[hybrid DFT (HSE06)] MoRh₆Sn (P4/mmm), on the lattice of MoRh6Ga: calculated band-gap energy = 0.0 eV
[r2SCAN+SOC] stannite Ag₂CdGeSe₄ (I4̄2m) (remark: doubtful: it includes the strain energy of another functional's geometry): ΔEf = -0.4 eV per atom
[r2SCAN+D4] Rh2O3(II)-type indium oxide: V/N = 12 A^3/atom [lab value: In2O3 (R-3c): volume = 12.61 Å³/atom (diffraction)]
[hybrid DFT (HSE06)] AsPtZn (F4̄3m): D(E) averaged from about 0.2 eV below to about 0.2 eV above EF = 0.319 states/eV per atom, mean magnitude of the group velocity on the Fermi surface = 9.234 10⁵ m/s
[DFT (PBEsol)] B2 VRu (Pm-3m), +1.5% biaxial strain in the (110) plane: D(E) averaged from about 0.2 eV below to about 0.2 eV above EF = 1.655 states/eV per atom, mean magnitude of the group velocity on the Fermi surface = 2.934 10⁵ m/s, total energy per atom referenced to zero strain = 7.307 meV atom⁻¹, mean biaxial stress (tension positive) = 5.703 GPa
[hybrid DFT (HSE06)] Al₅As₂Sb₃ (Cm), +0.75% biaxial strain in the (001) plane: calculated Eg (direct) = 1.998 eV, total energy per atom referenced to zero strain = 1.063 meV atom⁻¹, mean biaxial stress (tension positive) = 0.846 GPa
[PBEsol0+SOC] cadmium metaborate (Cccm), +0.8% uniaxial strain along [100]: calculated band-gap energy = 5.6 eV
[DFT (r2SCAN)] CaF₆K₂Mg (Fm3̄m), on the lattice of Rb2CaMgF6 (remark: doubtful: two programs disagree under PBEsol): εs = 12